Simulation summary

| Compound | Space group | Case | Theory | Result |
|---|---|---|---|---|
| AcGaO3 | R-3c | no spin | DFT (r2SCAN) | mean atomic volume 12.3 Å³ per atom |
| Ba2Pt2SiAs | P21 | (100) surface | DFT (r2SCAN) | specific surface energy 0.72 J/m² |
| YAg | Pm-3m | (111) surface | DFT (r2SCAN) | work function φ 3.00 eV |
| Sr3AlO4F | I4/mcm | - | an estimate of Ce³⁺'s light (PBEsol ΔSCF and a learned potential's force constants, scaled to measurement) | predicted energy of the 5d–4f luminescence of Ce³⁺ 3.11 eV |
| AcMgSi | P63/mmc | - | DFT (r2SCAN) | enthalpy of formation -0.47 eV per atom |
| CuPtSbS2 | Cmc21 | (130)-oriented surface | DFT (r2SCAN) | specific surface energy 0.60 J/m² |
| 10^19.5 cm⁻³ Be-doped GaAs from growth at 480 °C and anion share 0.8 | - | - | VASP (PBEsol) | log₁₀ of the hole density in cm⁻³ 19.50; log₁₀ of the charge carried by compensating defects in e per cm³ 12.98; log10 of the solid solubility limit in atoms/cm³ 20.40; chemical-potential supersaturation -0.350 eV |
| Al12Ga24N36 containing antimony as an impurity | - | - | VASP (PBE+U) | defect energy level relative to the valence band maximum 1.042 eV; PL emission energy 2.63 eV; Cn,rad 2.38 10⁻¹³ cm³/s |
| La2HfSe5 | Pbam | - | DFT (r2SCAN) | enthalpy of formation -2.03 eV per atom |
| TiC metal gate on 2.8 nm HfO2 over a 0.6 nm SiO2 interfacial layer (vacant sites: 3 in the O plane, 4 in the contact plane) | - | - | DFT (PBE) | interface separation work (W_sep) 8.67 J/m² |
| Ru: the Ru(0001) surface with 1 F and 2 Ru added, structure 84b867 | - | - | Our DFT code (PBEsol) | energy difference ΔE with respect to the starting configuration 0.31 eV |
| potassium arsenite | Pbcm | - | hybrid DFT (HSE06) | computed energy band gap 5.02 eV |